Calculated properties

Task: estimate the MS0 result for ZrAg$_{2}$Sr$_{2}$Se$_{4}$S in Cm.
Answer: formation energy -1.34 eV/atom

Q: What does MACE-MPA-0 (machine-learned potential) give for intermetallic Pt$_{5}$Co$_{2}$Sn in I4/mmm (using the Ni$_{5}$Co$_{2}$Sn cell parameters)?
A: The shear modulus (Hill average) is 200.6 GPa, the Young's modulus (Hill average) is 542.8 GPa, the elastic constant C11 is 825.3 GPa, the elastic constant C12 is 533.5 GPa, the elastic constant C13 is 514.3 GPa and the elastic constant C33 is 761.9 GPa.

Task: estimate the DFT-LDA result for B11 AgTi in P4/nmm (-1.6% uniaxial strain parallel to [110]) (remark: doubtful).
Answer: density of states within about 0.2 eV of the Fermi level 0.544 states/eV per atom and mean Fermi velocity 3.180 10⁵ m/s

Q: What does r²SCAN give for AlSeCl in Pmmn?
A: The calculated band gap is 1.72 eV.

Task: estimate the GGA-PBEsol result for the titanium tantalum niobium carbide Ti$_{2}$Ta$_{2}$Nb$_{2}$C$_{3}$ in C2/m (-1.5% uniaxial strain parallel to [100]).
Answer: density of states within about 0.2 eV of the Fermi level 0.445 states/eV per atom, energy relative to the unstrained cell 1.427 meV/atom and uniaxial stress, positive in tension -2.340 GPa

Task: estimate the GGA-PBEsol result for Mg7Pb in P-6m2.
Answer: volume 23.1 Å³/atom

Q: What does GGA-PBEsol give for intermetallic MgAuAg in I4mm?
A: The formation energy is -0.34 eV/atom.

Q: What does r²SCAN give for intermetallic HfTiRh$_{6}$ in P4/mmm ((001) plane strained biaxially by +1.2%)?
A: The density of states within about 0.2 eV of the Fermi level is 0.870 states/eV per atom, the energy relative to the unstrained cell is 4.698 meV/atom and the mean in-plane stress, positive in tension is 4.159 GPa.

Task: estimate the PET-OMat-S (machine-learned potential) result for CrTa$_{2}$Si$_{2}$C$_{5}$ in P3m1.
Answer: shear modulus (Hill average) 68.65 GPa, Young's modulus (Hill average) 183.5 GPa, elastic constant C11 313.3 GPa, elastic constant C12 110.3 GPa, elastic constant C13 119.4 GPa and elastic constant C33 362.1 GPa

Q: What does HSE give for Ge$_{4}$Se$_{3}$Te in Pm (+1.6% uniaxial strain parallel to [010])?
A: The calculated band gap is 1.06 eV.

Q: What does N12 give for intermetallic LiTaPtZn in F$\bar{4}$3m (remark: doubtful)?
A: The static dielectric constant is 30.5.

Task: estimate the r2SCAN+rVV10 result for BaNiO₃ (barium nickelate) in Pm3̄m.
Answer: net magnetic moment 0.28 μB/atom

Q: What does HSE06+D3 give for C20H16Br2 in P-1 (+1.6% biaxial strain in the (001) plane, other dimensions held)?
A: The calculated band gap is 4.25 eV.

Task: estimate the r²SCAN result for NiAs-type MgTe in P63/mmc.
Answer: calculated smallest direct gap 2.716 eV
As measured, MgTe (F-43m) has a band gap of 3.6 eV.

Q: What does SevenNet-l3i5 (machine-learned potential) give for Au2GaSb2 in Cmc21?
A: The lowest optical phonon at the zone centre (negative if imaginary) is 18.85 cm⁻¹.

Q: What does MACE-MPA-0 (machine-learned potential) give for TaSeS in R3m (R3m ordered phase, 40% dissimilar pairs) (remark: doubtful: it includes the strain energy of another functional's geometry)?
A: The energy relative to the R3m order with 15% unlike pairs is -10.55 meV/atom.

Q: What does r2SCAN+D3(BJ) give for beta-V$_{2}$Mg$_{2}$O$_{7}$ ((001) plane strained biaxially by +1.5%) (remark: doubtful)?
A: The hole mass (harmonic mean over directions) is 3.278 m_e.

Q: What does revTPSS give for the iridium germanide IrGe$_{2}$ in C2/m (remark: doubtful: it includes the strain energy of another functional's geometry)?
A: The formation energy is -0.32 eV/atom.

Task: estimate the DSH result for Na$_{2}$FeC$_{5}$N$_{6}$H$_{4}$O$_{3}$ in Pnnm (under biaxial strain of -3% in the (001) plane, other dimensions fixed).
Answer: calculated band gap 6.01 eV
Measurements on unstrained Na2FeC5N6H4O3 (Pnnm) find an optical gap of 2.5 eV (single crystal, along c, 100 K, polarized absorption).

Q: What does GGA-PBEsol give for the barium strontium lead fluoride BaSrPbF$_{6}$ in Imm2 (-1% uniaxial strain parallel to [100])?
A: The calculated band gap is 4.81 eV.

Q: What does GGA-PBEsol give for the zinc molybdenum oxide Zn$_{2}$MoO$_{4}$ in C2/c (remark: doubtful: the cell may not be fully relaxed)?
A: The mean electron effective mass is 0.44 m_e.

Task: estimate the SevenNet-0 (machine-learned potential) result for In$_{2}$C$_{3}$P$_{6}$ in Cmmm (remark: doubtful: it relaxed to a cell whose proportions differ from the given one's by over 8%).
Answer: volume 25.4 Å³/atom

Q: What does r²SCAN give for the iridium platinum palladium silicide IrPt$_{2}$PdSi$_{4}$ in Pm ((010) plane strained biaxially by +1%)?
A: The calculated band gap is 0.00 eV.

Q: What does DFT-LDA give for ZrGeO4 in I41/a (-1.5% biaxial strain in the (001) plane)?
A: The mean electron effective mass is 0.90 m_e.